First-principles data

[DFT-LDA] 1T-Li2MnO2: largest spin moment on one atom = 4.286 μB
[GGA-PBE] ordered Ge1.5Si1.5N4 (C2), biaxially strained by +1% in the (010) plane (remark: doubtful): hole mass (harmonic mean over directions) = 1.436 m_e
[GGA-PBEsol] WCrO6 (P21): lattice constant a = 3.921 Å, lattice constant b = 7.528 Å, lattice constant c = 7.021 Å, density = 5.318 g/cm³, mean distance to the nearest neighbour = 1.714 Å, β of the conventional cell = 90.01 °
[rev-vdW-DF2] zinc-blende GaSb (F-43m), uniaxial strain ∥ [111]: +3%, transverse dimensions constant (remark: without LO-TO splitting): top optical phonon = 197 cm-1; vs observed: GaSb (F-43m): highest zone-centre phonon = 226 cm⁻¹ (by Raman scattering, on a bulk sample)